PBE run on (010) MnP-type PdSi surface (space group Pnma, orthorhombic), 6.9 Å film finished: DOS near EF (about ±0.2 eV) = 0.362 states/eV per atom
vdW-DF-cx run on (112̄0) CMg₂OSr surface (space group P3m1, trigonal), 5.6 Å film (remark: doubtful: it includes the strain energy of another functional's geometry) finished: surface energy σ = 1.28 J m⁻²
PBE+D4 run on (111) cubic Cl₂Sr surface, 4.0 Å film finished: theoretical minimum direct energy gap = 5.115 eV [experimental value: bulk Cl2Sr (Fm-3m): band gap 7.5 eV (Cl K and L2)]
PBEsol run on GeNiPdSi (space group P2₁/m, monoclinic), neutral v_Ge center, 32-atom cell, from the pure elements finished: formation energy = 1.69 eV
TPSS run on (110) chalcopyrite MgN₂Si surface, 9.8 Å film finished: theoretical minimum direct energy gap = 2.869 eV [experimental value: MgN2Si (Pna21): smallest direct gap 6.35 eV (film, optical transmittance)]
PBEsol run on (010) ordered In₀.₅Al₀.₅P surface (space group Cm, monoclinic), 8.0 Å film finished: theoretical Eg = 1.78 eV [experimental value: In0.5Al0.5P (alloy, F-43m): smallest direct gap 2.69 eV (film, 5 K)]
PET-MAD-S 1.6 (machine-learned potential) run on (100) D022 Al₃Nb surface, 7.7 Å film finished: surface energy σ = 2.15 J m⁻²
LDA run on ordered Ge₀.₃₇₅Si₀.₆₂₅ (space group Amm2, orthorhombic), neutral v_Ge center (site 2 of 2), 32-atom cell finished: theoretical ε(lowest unoccupied) − ε(highest occupied) = 0.000 eV
PBEsol run on MgCd2ZnS4 (space group P3m1), (11-20) surface, 8.0 Å film finished: CBM depth below vacuum = 3.92 eV
r²SCAN run on (010) NbW surface (space group Cmmm, orthorhombic), 9.0 Å film finished: DOS near EF (about ±0.2 eV) = 0.793 states/eV per atom
PBEsol run on trigonal Te (space group P3₁21, trigonal), neutral Fᵢ center, 27-atom cell finished: maximum host-atom displacement Δr_max = 0.154 Å
PBE+D2 run on trigonal Se (space group P3₂21, trigonal), Sb_Se center, 1 in 27 (remark: doubtful) finished: total spin moment ms of the cell = 0.009 μB, largest local magnetic moment (spin contribution) = 0.001 μB
PBE run on BaS₃Ta (space group P6₃/mmc, hexagonal) finished: DOS near EF (about ±0.2 eV) = 0.287 states/eV per atom
PBEsol run on (112̄0) Al₂GaSb₃ surface (space group P3m1, trigonal), 4.4 Å film finished: CBM depth below vacuum = 3.78 eV
PBE run on ordered MgZnSi₀.₅Ge₀.₅O₄ (space group Imm2, orthorhombic) finished: electron effective mass = 0.29 mₑ
PBE run on B₂Ta₃, (100)-oriented film, about 9 Å thick, with Nb for the outermost Ta finished: work function = 3.94 eV
PBEsol run on In₁₂SSe₁₀Te, freestanding sheet finished: CBM depth below vacuum = 4.27 eV
r²SCAN run on ordered Mg₀.₅Zn₀.₅GeO₃ (space group R3, rhombohedral) finished: electron effective mass = 0.30 mₑ
PBEsol run on cubic Cl₃CsPb finished: volume = 35.3 A^3/atom [experimental value: volume 35.22 Å³/atom (diffraction)]
LDA run on (100) CGeSi₂ surface (space group Pmn2₁, orthorhombic), 8.6 Å film (remark: doubtful: it includes the strain energy of another functional's geometry) finished: surface energy σ = 1.30 J m⁻²
PBE run on ordered Sc₀.₄In₀.₂Al₀.₄N (space group R3̄m, rhombohedral), Zn_Al center, 1 in 8 finished: cell parameter a = 3.116 Å, length of lattice vector c = 38.15 Å, average bond length at the dopant site (6 nearest neighbors) = 2.204 Å, relative change in mean atomic volume = 0.885 %
PBE run on Cd₃S₂Se (space group P3m1, trigonal), neutral Cdᵢ center, 24-atom cell, from the pure elements finished: formation energy = 2.28 eV
PBE+D3(BJ) run on Hf₃SSe₅ (space group P3m1, trigonal), neutral v_S center, 36-atom cell (remark: doubtful: the moment doesn't fit the electron count, so bands are partly filled on this k-mesh) finished: total spin moment ms of the cell = 1.758 μB, largest local magnetic moment (spin contribution) = 0.197 μB
MS2 run on GeMgO₆Si₂ (space group R3, rhombohedral), freestanding sheet, 1 layer (remark: doubtful) finished: CBM depth below vacuum = 0.77 eV